First-principles data

DD-r²SCANH predicts that strontium zirconium oxide in Pmc2₁ has a calculated electronic band gap of 5.70 eV.

HSE06 hybrid DFT predicts that Ge9C in R3m has a calculated electronic band gap of 0.00 eV.

vdW-DF predicts that the VMnCoSi(110) surface in F-43m (5.9 Å thick film) has a calculated electronic band gap of 0.00 eV.

DFT-LDA predicts that TiBi₂ in Fddd has a calculated electronic band gap of 0.00 eV.

r2SCAN meta-GGA gives LiPtSn in F-43m a calculated electronic band gap of 0.00 eV.

SCAN+rVV10 gives the TaVSi(001) surface in Pnma (7.8 Å thick film) a calculated electronic band gap of 0.00 eV.

HSE06 hybrid DFT predicts that the CsLiCdO₂(010) surface in P-1 (5.6 Å thick film) has a calculated electronic band gap of 2.62 eV.

GGA-PBEsol gives the Pb₂Sn₂SeTe₃(10-10) surface in R-3m (5.1 Å thick film) a calculated electronic band gap of 0.37 eV.

HSEsol predicts that the NaAuC₂(110) surface in P4/mmm (10.5 Å thick film) has a calculated electronic band gap of 2.43 eV.

GGA-PBEsol predicts that SrAg₄ in I4/mmm has a calculated electronic band gap of 0.00 eV.

r²SCAN+SOC predicts that the SrHfPt(100) surface in P4/nmm (7.0 Å thick film) has a calculated electronic band gap of 0.00 eV.

HISS+SOC gives the ordered Rb₀.₈K₀.₂F(100) surface in I4/mmm (3.9 Å thick film) a calculated electronic band gap of 7.19 eV.

HSE06+D3(BJ) gives a two-dimensional (2D) nanosheet of Ta₃Te₂ in I4/mmm (2 monolayers) a calculated electronic band gap of 0.00 eV.

GW (G0W0 from PBE) predicts that SrMg₂SbBi in Cm has a calculated electronic band gap of 1.32 eV.

r2SCAN meta-GGA predicts that the PdCu₄Zn₅(110) surface in P4/mmm (8.3 Å thick film) has a calculated electronic band gap of 0.00 eV.

r2SCAN meta-GGA predicts that the Ca₅Ag₄Zn(110) surface in P4/mmm (5.2 Å thick film) has a calculated electronic band gap of 0.00 eV.

HSE06 hybrid DFT gives the CrRh(100) surface in Cmmm (5.7 Å thick film) a calculated electronic band gap of 0.00 eV.

HSE06 hybrid DFT gives Y₂Zn₆Ge₃ in P-62m a calculated electronic band gap of 0.00 eV.

HSEsol gives the silver aluminum diselenide(101) surface in P4₂/m (17.2 Å thick film) a calculated electronic band gap of 3.41 eV. When bulk AgAlSe2 (I-42d) is measured, the band gap is 2.55 eV.

HSE06 hybrid DFT gives the (100) surface of Rh3Ga in Pmmn (6.6 Å film) a calculated electronic band gap of 0.00 eV.

HSE06 hybrid DFT predicts that a thin film exposing the (10-11) face of Ba₄Au₃ (~9 Å thick, outermost Ba replaced by Sr) has a calculated electronic band gap of 0.00 eV.

GGA-PBEsol gives mercury(II) sulfide in Cmc2₁ a calculated electronic band gap of 0.00 eV. In experiments on HgS (cinnabar (alpha), P3121), the band gap is 2.1 eV (direct).

HISS gives CsRbMn2Br6 in P-6m2 (remark: not the ground state) a calculated electronic band gap of 4.66 eV.

HLE16 gives the K₂BeO₂(010) surface in P2₁/c (8.6 Å thick film) a calculated electronic band gap of 2.63 eV.

HSE06 hybrid DFT gives the Ti₂NbB₄(010) surface in Immm (8.1 Å thick film) a calculated electronic band gap of 0.00 eV.

MS-PBEl predicts that the Ba₂CaB₂S₆(100) surface in C2/m (9.9 Å thick film) has a calculated electronic band gap of 2.61 eV.

HSE06 hybrid DFT predicts that the Na₃CoO₂(100) surface in P4₂/mnm (9.3 Å thick film) has a calculated electronic band gap of 1.86 eV.

GGA-PBEsol predicts that the Ni₂GaP(001) surface in P2₁/c (7.8 Å thick film) has a calculated electronic band gap of 0.00 eV.

HSE06 hybrid DFT predicts that a thin film exposing the (100) face of Sc₃SiN (~9 Å thick, indexed on the ordered crystal's axes, outermost Sc replaced by In) has a calculated electronic band gap of 0.00 eV.

GW (G0W0 from HSE06) predicts that CuGaBr₄ in C2 has a calculated electronic band gap of 4.15 eV.

HISS gives Co₂PtNiCu₄ in P3m1 a calculated electronic band gap of 0.00 eV.

r2SCAN meta-GGA predicts that Nb₃Se₄ in P6₃/m has a calculated electronic band gap of 0.00 eV. Experiment gives Nb3Se4 (P63/m) a band gap of 0 eV (a metal, no gap).